{"compound": "K₆CuSi₂O₈", "space_group": "P-1", "method": "r2SCAN+D4", "highest spin magnetic moment among all atomic sites [μ_B]": 0.613}
{"compound": "Na₃HoCl₆(010) surface", "space_group": "P2₁/c", "system": "7.2 Å slab", "method": "PBEsol+SOC", "highest spin magnetic moment among all atomic sites [μ_B]": 3.688, "largest absolute orbital contribution to an atom's magnetic moment [μ_B]": 3.330}
{"compound": "In₂MnTeO₈(100) surface", "space_group": "Cmmm", "system": "9.9 Å slab", "method": "LDA+U", "highest spin magnetic moment among all atomic sites [μ_B]": 3.146}
{"compound": "Cs₃YF₆", "space_group": "P-1", "system": "neutral vacancy on the F sublattice (V_F) (site 3 of 3), simulation box of 30 atoms", "method": "r2SCAN+rVV10", "remark": "doubtful: the result may have an error that comes from the set-up or the analysis", "highest spin magnetic moment among all atomic sites [μ_B]": 0.048}
{"compound": "Na4LiRuO4", "space_group": "C2", "method": "HSE06 hybrid DFT", "highest spin magnetic moment among all atomic sites [μ_B]": 2.320, "formation energy referenced to the C2/m phases of Li₅RuO₄ and Na₅RuO₄ [meV/atom]": 36.52}
{"compound": "MgCu₂P₂O₈", "space_group": "P1", "method": "GGA-PBEsol", "highest spin magnetic moment among all atomic sites [μ_B]": 0.599}
{"compound": "MnO2", "space_group": "Fd-3m", "method": "PBEsol+SOC", "remark": "not the ground state", "highest spin magnetic moment among all atomic sites [μ_B]": 2.808, "largest absolute orbital contribution to an atom's magnetic moment [μ_B]": 0.016, "experimental value": "MnO2 (P42/mnm): ordered moment 2.34 μB (for Mn)"}
{"compound": "MoTlOCl₄", "system": "2D sheet", "method": "GGA-PBEsol", "highest spin magnetic moment among all atomic sites [μ_B]": 0.434}
{"compound": "HfCrRuAl(110) surface", "space_group": "F-43m", "system": "11.0 Å slab", "method": "mBEEF", "highest spin magnetic moment among all atomic sites [μ_B]": 3.574}
{"compound": "SrMn₂F₆(10-11) surface", "space_group": "P-31m", "system": "3.5 Å slab", "method": "HSE06 hybrid DFT", "remark": "doubtful: the result may have an error that comes from the set-up or the analysis", "highest spin magnetic moment among all atomic sites [μ_B]": 4.353}
{"compound": "Co₆Pd(100) surface", "space_group": "I4/mmm", "system": "5.1 Å slab", "method": "vdW-DF", "highest spin magnetic moment among all atomic sites [μ_B]": 1.873}
{"compound": "MgGdIn", "space_group": "P-62m", "method": "GGA-PBEsol", "highest spin magnetic moment among all atomic sites [μ_B]": 7.012}
{"compound": "Cs₄CrTe₄", "space_group": "I-42m", "method": "HSE06 hybrid DFT", "highest spin magnetic moment among all atomic sites [μ_B]": 3.008}
{"compound": "Li₂EuGeS₄", "space_group": "I-42m", "method": "HSE06 hybrid DFT", "highest spin magnetic moment among all atomic sites [μ_B]": 6.941}
{"compound": "TiTaO₄(010) surface", "space_group": "P2/c", "system": "5.6 Å slab", "method": "HSE06 hybrid DFT", "highest spin magnetic moment among all atomic sites [μ_B]": 0.724}
{"compound": "SnMoO₄(110) surface", "space_group": "I4₁md", "system": "4.7 Å slab", "method": "r2SCAN meta-GGA", "remark": "not the ground state", "highest spin magnetic moment among all atomic sites [μ_B]": 0.000}
{"compound": "RbMnVCl₆(11-20) surface", "space_group": "P312", "system": "12.6 Å slab", "method": "HSE06 hybrid DFT", "highest spin magnetic moment among all atomic sites [μ_B]": 4.601}
{"compound": "CsGdS₂", "space_group": "P6₃/mmc", "system": "neutral vacancy on the Gd sublattice (V_Gd), simulation box of 32 atoms", "method": "GGA-PBEsol", "remark": "doubtful", "highest spin magnetic moment among all atomic sites [μ_B]": 6.924}
{"compound": "Y6MoO12", "space_group": "R-3", "system": "Hf substituting for Y, 1 in 12", "method": "GGA-PBEsol", "remark": "doubtful: two programs disagree under PBEsol", "highest spin magnetic moment among all atomic sites [μ_B]": 0.531}
{"compound": "H2PbAlO2F3", "space_group": "P-1", "system": "N substituting for O (3-fold site), 1 in 8", "method": "HSE06 hybrid DFT", "remark": "doubtful: the result may have an error that comes from the set-up or the analysis", "highest spin magnetic moment among all atomic sites [μ_B]": 0.273}
{"compound": "β-YF3-type GdF₃(100) surface", "system": "9.8 Å slab", "method": "N12", "highest spin magnetic moment among all atomic sites [μ_B]": 6.782}
{"compound": "orthorhombic MnCoGe(010) surface", "system": "5.6 Å slab", "method": "GGA-PBEsol", "highest spin magnetic moment among all atomic sites [μ_B]": 3.388}
{"compound": "CsPb₂F₅", "space_group": "I4/mmm", "system": "neutral vacancy on the F sublattice (V_F) (2-fold site), simulation box of 32 atoms", "method": "r2SCAN+rVV10", "remark": "doubtful: the result may have an error that comes from the set-up or the analysis", "highest spin magnetic moment among all atomic sites [μ_B]": 0.075}
{"compound": "Cu₂NiSnO₄", "space_group": "P2/m", "method": "PBEsol+U", "highest spin magnetic moment among all atomic sites [μ_B]": 1.777}
{"compound": "Zn16CS15", "space_group": "P3m1", "method": "GGA-PBEsol", "remark": "doubtful", "highest spin magnetic moment among all atomic sites [μ_B]": 0.054}
{"compound": "triclinic CuWO4", "space_group": "P-1", "system": "(100) surface, 4.6 Å film", "method": "GGA-PBEsol", "remark": "not the ground state; doubtful: differences from other cells or methods may come from unequal k-meshes, smearings or other settings", "highest spin magnetic moment among all atomic sites [μ_B]": 0.267}
{"compound": "Rb₂MnF₅", "space_group": "P4/mmm", "method": "PBEsol+U", "highest spin magnetic moment among all atomic sites [μ_B]": 3.678, "experimental value": "ordered moment 3.3 μB (for Mn, give or take 0.1, by neutron diffraction, on a powder)"}
{"compound": "MgC₂", "space_group": "P4₂/mnm", "system": "substitutional Ta impurity at the Mg site (Ta_Mg), substitution level 1/16", "method": "HSE06 hybrid DFT", "remark": "doubtful: the result may have an error that comes from the set-up or the analysis", "highest spin magnetic moment among all atomic sites [μ_B]": 0.400}
{"compound": "Ba₃Ru₂NiO₉", "space_group": "P-3m1", "method": "r2SCAN-L", "remark": "not the ground state", "highest spin magnetic moment among all atomic sites [μ_B]": 1.905}
{"compound": "VSn2PtS8", "space_group": "Cm", "system": "sheet, 2 layers", "method": "HSE06+D3(BJ)", "highest spin magnetic moment among all atomic sites [μ_B]": 1.128}
{"compound": "Rb₂ReCl₆", "space_group": "Fm-3m", "method": "r2SCAN+D3(BJ)-ATM", "remark": "not the ground state", "highest spin magnetic moment among all atomic sites [μ_B]": 2.065}
{"compound": "RbNiBr₃", "space_group": "P6₃/mmc", "method": "GGA-PBEsol", "remark": "not the ground state", "highest spin magnetic moment among all atomic sites [μ_B]": 1.366}